Crystal & Space group & Case & Functional & Remark & Result & experiment \\
\hline
NbTaK2O6 & No. 99 & +2% (001) biaxial strain & vdW-DF-C09 & doubtful & volume 13 Å³ per atom & - \\
InCuNi & No. 156 & - & DFT-LDA & - & energy of formation -0.1 eV per atom & - \\
tetragonal WSi2 & I4/mmm & -1.6% biaxial strain in the (001) plane & DFT (PBE) & - & volume 13 Å³ per atom & unstrained WSi2 (I4/mmm): volume 13.48 Å³/atom (diffraction) \\
ZrPbN2 & No. 156 & at 6 gigapascals & PBE+D3(BJ) & - & theoretical band gap 0.4 eV & - \\
InP & - & -2% (001) biaxial strain & DFT-LDA & without LO-TO splitting & top optical phonon 318 cm⁻¹ & unstrained InP (zinc blende, F-43m): highest zone-centre phonon 305 cm⁻¹ (single crystal, 300 K, Raman scattering) \\
WMoGe2Si2 & Cm & -2% biaxial strain in the (010) plane & BLYP & - & theoretical band gap 0.0 eV & - \\
In3ScN4 & P3m1 & - & DFT (PBEsol) & - & hole mass (harmonic mean over directions) 0.308 m_e & - \\
Zr2Hf4C3N3 & No. 8 & - & MACE-MPA-0 (machine-learned potential) & without LO-TO splitting & top optical phonon 614 cm⁻¹ & - \\
layered hexagonal AlN & No. 194 & input structure in space group P63/mmc & MACE-MPA-0 (machine-learned potential) & - & volume 10 Å³ per atom & AlN (P63mc): volume 10.43 Å³/atom (diffraction) \\
HfN & No. 194 & uniaxial strain ∥ [0001]: +3.6% & DFT (PBE) & doubtful & mean Fermi velocity 5.066 10⁵ m/s & - \\
Al2CuAg & No. 160 & - & PET-OMat-S (machine-learned potential) & - & bulk modulus 101 GPa & - \\
Al3Cd5 & No. 38 & (001)-plane biaxial strain: -1.5%, cell clamped out of plane & DFT (PBEsol) & doubtful & energy relative to the unstrained cell 5.612 meV/atom & - \\
InBP2 & No. 160 & - & DFT-LDA & - & volume 18 Å³ per atom & - \\
Sc2TeSe & No. 156 & uniaxial strain ∥ [1-100]: -0.75% & PBE+D3(BJ) & - & lattice constant a 3.824 Å; lattice constant c 22.43 Å; density 5.177 g/cm³; mean distance to the nearest neighbour 2.764 Å; shortest distance from Te to its first shell of neighbours 2.795 Å; longest distance from Te to its first shell of neighbours 2.911 Å & - \\
La2CoNiO6 & R-3 & - & PBE+U & - & volume 12 Å³ per atom & - \\
IrTaBa2O6 & No. 123 & +4.5% (001) biaxial strain & r2SCAN meta-GGA & - & lattice constant a 4.294 Å; lattice constant c 7.893 Å; density 8.488 g/cm³; mean distance to the nearest neighbour 2.196 Å; shortest distance from Ta to its first shell of neighbours 1.911 Å; longest distance from Ta to its first shell of neighbours 2.147 Å & - \\